Simulation summary

CsGdZnTe3 in Cmcm, orthorhombic | RPBE | formation energy: -1.14 eV per atom
zircon erbium vanadate | HSE06+D3 | formation energy: -3.15 eV per atom
lorándite TlAsS2 | HSE06+D3 | formation energy: -0.29 eV per atom
Cu3Au-type CrPt3 | RPBE | formation energy: -0.27 eV per atom
BaLa2In2Se7 in Pbam | hybrid DFT (HSE06) | formation energy: -1.66 eV per atom
chalcopyrite silver selenogallate | hybrid DFT (HSE06) | formation energy: -0.58 eV per atom [lab value: formation enthalpy -239.4 kJ/mol (298 K, EMF)]
Tl4CdI6 in P4/mnc, tetragonal | vdW-DF-cx | formation energy: -0.61 eV per atom
Cd2Re2O7 in Fd-3m | DFT (PBEsol) | formation energy: -1.39 eV per atom
K6Yb3P5S20 in C2/c, monoclinic | r2SCAN+rVV10 | formation energy: -1.16 eV per atom
pyrite-type silicon diarsenide | r2SCANh | formation energy: 0.04 eV per atom [lab value: SiAs2 (Pbam): formation enthalpy -11.1 kJ/mol (298 K, direct synthesis drop calorimetry)]
Cr3B4 in Immm, orthorhombic | AM05 | formation energy: -0.54 eV per atom [lab value: formation enthalpy -281.2 kJ/mol (orthorhombic, 298 K)]
MnPS3 in C2/m | BEEF-vdW | formation energy: -0.49 eV per atom
CdSc2S4 in Fd-3m | HSE06+D3 | formation energy: -1.82 eV per atom
HfRh in Pm-3m, cubic | DFT (PBEsol) | formation energy: -0.82 eV per atom [lab value: formation enthalpy -191.6 kJ/mol, or -0.9929 eV/atom (experimental value quoted from Topor and Kleppa)]
L21 Pd2HfIn | vdW-DF3-opt2 | formation energy: -0.70 eV per atom
K2EuSiSe5 in P2_1/c, monoclinic | DFT (PBE) | formation energy: -1.10 eV per atom
A15 triniobium germanide | revTPSS | formation energy: -0.37 eV per atom
Aurivillius-phase strontium bismuth niobium oxide in Cmc2_1, orthorhombic | SCAN | formation energy: -2.45 eV per atom
cadmium thiochromite thiospinel | LAK | formation energy: -1.07 eV per atom
Pr3Ga3Ge2O10S3 in P-62c | optB88-vdW | formation energy: -2.30 eV per atom
K2WO4 in C2/m | PET-OMATPES (a learned potential that was trained on r2SCAN), at its own relaxed structure and not DFT's | formation energy: -2.35 eV per atom [lab value: formation enthalpy -1582 kJ/mol (298.15 K, assessed thermochemical value)]
rutile MgF2 in P42/mnm | DFT (PBEsol) | formation energy: -3.53 eV per atom [lab value: formation enthalpy -1124 kJ/mol, or -3.884 eV/atom (298 K, experimental value from the JANAF tables)]
zincblende manganous sulfide | rVV10 | formation energy: -0.63 eV per atom [lab value: formation enthalpy -47.6 kcal/mol (β, sphalerite, 298 K)]
rhombohedral neodymium aluminum oxide | revPBE | formation energy: -3.04 eV per atom [lab value: formation enthalpy -1794.1 kJ/mol (perovskite, 298 K)]